rVV10 gives intermetallic TmZn in Pm-3m, No. 221 a length of lattice vector a of 3.529 Å. Experimentally, it has a = 3.516 Å (CsCl type, 298 K).

LAK gives monoclinic NaSbS2 in C2/c a cell volume per atom of 25 Å³/atom. Experimentally, NaSbS2 (P-1) has a volume of 23.95 Å³/atom (diffraction).